Simulation summary

| formula | space group | system | measured | method | result |
|---|---|---|---|---|---|
| hexagonal CsMgCl3 | - | (0001) biaxial strain, ε = -0.5% | - | DFT (r2SCAN) | hole effective mass (harmonic mean over directions) 2.271 m_e |
| fluorite CdF2 | Fm-3m | - | smallest direct gap 8.7 eV | GW (G₀W₀@PBE) | calculated direct band gap 6.368 eV |
| lead manganese oxide PbMnO3 | P6_3/mmc | - | - | DFT (r2SCAN) | maximum spin magnetic moment on a single atom 2.814 Bohr magnetons |
| niobium selenide NbSe2 | - | 2D slab, uniaxially strained in-plane by +2.4%, normal to a shortest lattice vector | - | GFN1-xTB (tight binding) | N(E) within ~0.2 eV of EF 1.152 states/eV per atom; ΔE vs. the undeformed cell -22.44 meV atom⁻¹; in-plane uniaxial stress (+ tensile, − compressive) -0.791 N/m |
| tin oxide Sn3O | P312 | - | - | DFT (PBEsol) | ΔEf -0.44 eV atom⁻¹ |
| Ge3Hf3N8 | P-6 | - | - | MACE-MPA-0 (machine-learned potential) | K0 99 GPa |
| Mn-Ni-Ga compound Mn3Ni9Ga4 | P4/mmm | (001) biaxial strain, ε = -0.8% | - | DFT (PBE) | N(E) within ~0.4 eV of EF 0.598 states/eV per atom; electron spin polarization in an energy window around EF -17.71 %; maximum spin magnetic moment on a single atom 3.364 Bohr magnetons; ΔE vs. the undeformed cell 0.608 meV atom⁻¹; mean in-plane stress (negative in compression) -1.033 GPa |
| InBPSb | Pmm2 | - | - | PET-OMAD-S (machine-learned potential) | ΔEf 0.18 eV atom⁻¹ |